DFT results

Crystal & Symmetry & Theory & Volume [A^3/atom] & lab value \\
\hline
monoclinic RbCaZr$_{2}$F$_{11}$ & #8 & r2SCAN & 15 & - \\
triclinic Li$_{2}$Ni$_{3}$F$_{12}$ & #2 & r2SCAN & 11 & - \\
monoclinic Cs$_{2}$CuTaSe$_{4}$ & #5 & HSE06 & 35 & - \\
tetragonal YbHBr & #129 & r2SCAN & 20 & - \\
orthorhombic Au$_{2}$InAlSe$_{4}$ & #23 & r²SCAN+rVV10 & 25 & - \\
orthorhombic EuMg$_{2}$Pd & #63 & PBE & 24 & - \\
tetragonal ZnNi$_{2}$F$_{6}$ & #136 & r2SCAN & 11 & - \\
tetragonal BaPt$_{2}$O$_{4}$ & #88 & r2SCAN & 15 & - \\
rhombohedral Fe$_{3}$V$_{2}$O$_{8}$ & #166 & r2SCAN & 11 & - \\
orthorhombic LiTl$_{2}$TaS$_{4}$ & #40 & PBE & 27 & - \\
orthorhombic Ni$_{2}$Be$_{5}$N$_{2}$ & #71 & PBE & 8 & - \\
cubic BaSrBiSbO$_{6}$ & #216 & r2SCAN & 15 & - \\
hexagonal YAuGe & #186 & PBE & 21 & volume = 20.52 Å³/atom (diffraction) \\
orthorhombic Rb$_{2}$PtTe & #63 & r²SCAN+rVV10 & 34 & - \\
GaZr5O8 & P-4m2 & PBE & 13 & - \\
orthorhombic K$_{2}$CoO$_{3}$ & #63 & r2SCAN & 18 & - \\
BaMgAsH & P63mc & PBE & 24 & - \\
tetragonal TaNi$_{4}$Ir$_{4}$Si & #115 & r2SCAN & 13 & - \\
Sn3Se4 & Pbam & PBE & 30 & - \\
tetragonal KLiZrF$_{6}$ & #129 & r2SCAN & 15 & - \\
tetragonal triiron phosphide & #82 & PBE & 11 & - \\
tetragonal selenium dioxide & #135 & r2SCAN & 15 & volume = 14.65 Å³/atom (173 K, diffraction) \\
dolomite (calcium magnesium carbonate) & - & PBE & 11 & volume = 10.71 Å³/atom (diffraction) \\
OsWO2Cl6 & Pc & r²SCAN+rVV10 & 21 & - \\
AgPdO3 & R-3 & PBEsol & 12 & - \\
rhombohedral GaSiTe & #166 & r²SCAN+D4 & 27 & - \\
LiPbF3 & R-3 & r²SCAN+rVV10 & 15 & - \\
monoclinic NiOsO$_{3}$(OH) & #9 & r²SCAN+U & 9 & - \\
K2AgCuF6 & P21/m & r2SCAN & 15 & - \\
cubic Cs$_{2}$AuSbCl$_{6}$ & #225 & r²SCAN+rVV10 & 30 & - \\
orthorhombic CsU$_{2}$Bi$_{2}$ & #63 & PBE & 39 & - \\
tetragonal TiMnCo$_{2}$Sb$_{2}$ & #115 & PBE & 17 & - \\